Q: What does r2SCAN give for In3Al2P3Sb2 [Imm2, no. 44]?
A: The energy of formation is -0.4 eV/atom.

Q: What does r2SCAN give for BaPbMo2O6 [Fm-3m, no. 225]?
A: The density is 8.103 g/cm³, the mean distance to the nearest neighbour is 2.175 Å, the lattice constant a is 8.033 Å, the mean distance from Ba to its 12 nearest neighbours is 2.840 Å and the mean distance from Pb to its 12 nearest neighbours is 2.840 Å.

Q: What does MACE-MPA-0 (machine-learned potential) give for MgRhCuIn [Pmmm, no. 47]?
A: The bulk modulus is 101 GPa.

Q: What does BEEF-vdW give for MgY3O [Pm-3m, no. 221]?
A: The density of states within about 0.4 eV of the Fermi level is 0.726 states/eV per atom.

Task: estimate the LDA result for TiCu2Ga [Fm-3m, no. 225].
Answer: volume 13 Å³/atom

Q: What does MS-B86bl give for CaFe2HfO6 [R3, no. 146] (remark: not the ground state)?
A: The net moment is 1.0 μB/atom.

Q: What does r²SCAN+SOC give for Heusler ScPd2Sn [Fm-3m, no. 225] (uniaxial ε_[001] = +3%, ε⊥ = 0)?
A: The density of states within about 0.2 eV of the Fermi level is 0.463 states/eV per atom and the mean Fermi velocity is 5.165 10⁵ m/s.

Task: estimate the PBEsol result for CdZn2HgSeTe3 [Cm, no. 8].
Answer: volume 29 Å³/atom

Task: estimate the MACE-MPA-0 (machine-learned potential) result for SrRhSn [P4/nmm, no. 129] (uniaxial ε_[110] = +3%, ε⊥ = 0).
Answer: energy relative to the unstrained cell 4.984 meV/atom and uniaxial stress, positive in tension 1.921 GPa

Task: estimate the PBEsol result for face-centered cubic Pd (+1.6% (110) biaxial strain, out-of-plane dimension fixed).
Answer: phonon-limited resistivity at 300 K 9 μΩ cm
Experimentally, unstrained Pd (Fm-3m) has a resistivity of 11 μΩ cm (bulk).

Q: What does LDA give for BaSrZn2SiGe [P3m1, no. 156]?
A: The energy of formation is -0.5 eV/atom.

Q: What does r2SCAN give for Cd2Zn3Se3Te2 [R3m, no. 160] (ε_biax = -0.5% in the (11-20) plane)?
A: The lattice constant a is 4.241 Å, the lattice constant c is 52.32 Å, the density is 5.556 g/cm³, the mean distance to the nearest neighbour is 2.548 Å, the shortest distance from Te to its first shell of neighbours is 2.616 Å and the longest distance from Te to its first shell of neighbours is 2.789 Å.

Q: What does r2SCAN give for Pt2CoAl3 [P4/mmm] (+0.75% uniaxial strain along [110]) (remark: without LO-TO splitting)?
A: The top optical phonon is 356 cm-1.

Q: What does HSE06 give for Ba3NiO4 [I4/mmm] (remark: doubtful)?
A: The hole mass (harmonic mean over directions) is 1.980 m_e.

Q: What does DSH give for Ca3SeC3 [Cmmm]?
A: The calculated smallest direct gap is 1.554 eV.

Q: What does PBEsol give for SrHfV2O8 [C2/m]?
A: The volume is 15 Å³/atom.

Q: What does SOGGA give for Sn4Ge7C [P3m1]?
A: The volume is 24 Å³/atom.

Q: What does PBEsol give for ordered Ba0.8Sr0.2O [I4/m, no. 87]?
A: The elastic constant C13 is 48.65 GPa, the elastic constant C33 is 139.0 GPa, the elastic constant C44 is 36.56 GPa, the Poisson's ratio (Hill average) is 0.284, the longitudinal speed of sound in a polycrystal is 4.698 km/s and the transverse speed of sound in a polycrystal is 2.580 km/s.

Task: estimate the WC result for HfAu [P4/nmm, no. 129].
Answer: density of states within about 0.2 eV of the Fermi level 0.506 states/eV per atom and mean Fermi velocity 4.968 10⁵ m/s

Task: estimate the PET-MAD-S 1.6 (machine-learned potential) result for Ga6P3Sb2As [Cm].
Answer: longitudinal speed of sound in a polycrystal 4.925 km/s, transverse speed of sound in a polycrystal 2.896 km/s and elastic Debye temperature 334.6 K

Task: estimate the r2SCAN result for In3GaS3Se3 [R3].
Answer: volume 23 Å³/atom

Task: estimate the HSE06 result for Ag2HfP2 [P-3m1, no. 164].
Answer: bulk modulus 106 GPa

Q: What does WC give for Mn2CoSn [F-43m, no. 216] (remark: doubtful: the run may have ended in a false, metastable or unconverged electronic or spin state)?
A: The net moment is 1.9 μB/atom.
When it is measured, the saturation moment per atom is 0.745 μB (polycrystal, 5 K, SQUID).

Q: What does HSE06 give for Bi2O2Se [I4/mmm, no. 139] (ε_biax = +1% in the (100) plane)?
A: The calculated smallest direct gap is 2.041 eV, the energy relative to the unstrained cell is 1.708 meV/atom and the mean in-plane stress, positive in tension is 1.472 GPa.